{"compound": "orthorhombic TiW", "space_group": "Cmmm", "method": "DFT (LDA)", "calculated energy gap [eV]": 0.00}
{"compound": "Fe2Co", "space_group": "P-3m1", "system": "+2.4% biaxial strain in the (0001) plane, other dimensions held", "method": "DFT-HSE06", "magnetic moment per atom [μ_B/atom]": 2.56}
{"compound": "rhombohedral La2Rh3Zn", "space_group": "R-3m", "method": "DFT-PBEsol", "cell volume per atom [A^3/atom]": 18.3}
{"compound": "tetragonal Ta3TiCr2Pt2", "space_group": "I4mm", "method": "MACE-MPA-0 (machine-learned potential)", "ΔE_f [eV per atom]": -0.34}
{"compound": "tetragonal Rb2CuAuI6", "space_group": "I4/mmm", "method": "TASK", "harmonic mean of the directional hole effective masses [m_e]": 0.385}
{"compound": "hexagonal Nb3MnO6", "space_group": "P6_322", "method": "DFT-PBEsol", "cell volume per atom [A^3/atom]": 11.7, "experimental value": "Nb3MnO6 (Immm): volume = 11.77 Å³/atom (298 K, diffraction)"}
{"compound": "rhombohedral Sb2Te3", "space_group": "R-3c", "system": "uniaxial [1-100] strain of +1%", "method": "DFT-r2SCAN", "energy difference ΔE with respect to the unstrained lattice [meV atom⁻¹]": -1.285, "σ_uniaxial (tensile > 0) [GPa]": -0.120}
{"compound": "trigonal Ga3Al5N7As", "space_group": "P3m1", "method": "LAK", "D(E) averaged from about 0.4 eV below to about 0.4 eV above E_F [states/eV per atom]": 0.062}
{"compound": "monoclinic C6N6O3", "space_group": "P2_1/c", "system": "P = 4 GPa", "method": "HSE06+D3(BJ)", "cell volume per atom [A^3/atom]": 11.0, "experimental value": "C6N6O3 (P21/c) at ambient pressure: volume = 13.90 Å³/atom (293 K, diffraction)"}
{"compound": "rhombohedral Ba4ZrTaRu2O12", "space_group": "R-3m", "system": "biaxially strained by -0.5% in the (0001) plane", "method": "r2SCAN+D3(BJ)", "magnetic moment per atom [μ_B/atom]": 0.15}
{"compound": "monoclinic AlGeTe3", "space_group": "P2_1/m", "system": "cell parameters taken from InGeTe3", "method": "DFT-PBEsol", "D(E) averaged from about 0.2 eV below to about 0.2 eV above E_F [states/eV per atom]": 0.397}
{"compound": "hexagonal GeS2", "space_group": "P6_3/mmc", "method": "RPA@r2SCAN", "E − E(P3121) [meV atom⁻¹]": 454.8}
{"compound": "rhombohedral Lu6MoO12", "system": "uniaxial [0001] strain of -2%", "method": "rMS-RPBEl", "calculated energy gap [eV]": 2.04}
{"compound": "tetragonal SrCu2O2", "space_group": "I4_1/amd", "system": "biaxially strained by +1.5% in the (110) plane", "method": "evGW@r2SCAN", "calculated lowest direct bandgap [eV]": 2.942, "experimental value": "unstrained SrCu2O2 (I41/amd): band gap = 3.3 eV"}
{"compound": "tetragonal Pt3In", "space_group": "I4/mmm", "system": "uniaxial [110] strain of +2.4%", "method": "MN15-L", "D(E) averaged from about 0.2 eV below to about 0.2 eV above E_F [states/eV per atom]": 0.704, "Fermi velocity averaged over the Fermi surface [10⁵ m/s]": 4.084}
{"compound": "rhombohedral Al6GaP4As3", "space_group": "R3m", "system": "biaxially strained by +1.6% in the (0001) plane", "method": "PET-MAD-S 1.6 (machine-learned potential)", "energy difference ΔE with respect to the unstrained lattice [meV atom⁻¹]": 5.542, "mean in-plane stress σ_∥ (positive = tensile) [GPa]": 2.544}
{"compound": "tetragonal VNi3Se4", "space_group": "P-42m", "system": "biaxially strained by -1% in the (001) plane", "method": "DFT-PBEsol", "D(E) averaged from about 0.2 eV below to about 0.2 eV above E_F [states/eV per atom]": 1.006, "energy difference ΔE with respect to the unstrained lattice [meV atom⁻¹]": 1.015, "mean in-plane stress σ_∥ (positive = tensile) [GPa]": -0.921}
{"compound": "TiSn2Se6", "space_group": "R-3", "method": "r2SCAN+D3(BJ)", "mass density [g cm⁻³]": 5.581, "average nearest-neighbor distance ⟨d_NN⟩ [angstrom]": 2.621, "unit cell dimension a [angstrom]": 6.534, "cell length c [angstrom]": 18.32, "mean bond length between the Se site and its 3 nearest neighbours [angstrom]": 2.667}
{"compound": "rhombohedral Y2IrCu3", "space_group": "R-3m", "system": "cell parameters taken from Y2IrNi3", "method": "r2SCAN+rVV10", "D(E) averaged from about 0.2 eV below to about 0.2 eV above E_F [states/eV per atom]": 0.574}
{"compound": "monoclinic TiAlTa2O8", "space_group": "P2", "method": "MACE-MPA-0 (machine-learned potential)", "ΔE_f [eV per atom]": -3.07}
{"compound": "orthorhombic Ag2TeS", "space_group": "Cmc2_1", "method": "HSEsol", "calculated energy gap [eV]": 0.00}
{"compound": "trigonal Ag2Cu7Sn3", "space_group": "P3m1", "method": "TM", "calculated energy gap [eV]": 0.00}
{"compound": "cubic Kr", "space_group": "Fm-3m", "method": "HSE06+D3", "strong optical absorption onset E_onset at 10 μm⁻¹ [eV]": 9.211, "reflectance (589 nm) [%]": 2.300, "real part of the complex refractive index at 589 nm": 1.357, "imaginary refractive index (589 nm)": 0.000, "real part of the complex refractive index at 193 nm": 1.435, "imaginary refractive index (193 nm)": 0.000, "experimental value": "Kr (solid, Fm-3m): refractive index = 1.346 (at 546.1 nm, solid at the triple point)"}
{"compound": "BaSrCl4", "space_group": "P4/mmm", "system": "+0.8% biaxial strain in the (110) plane", "method": "DFT-PBEsol", "remark": "doubtful", "conduction-band effective mass [m_e]": 0.51}